DFT results

B2 RuSc | DFT-PBEsol | atomic volume 15.9 A^3/atom [experimental value: volume 16.43 Å³/atom (diffraction)]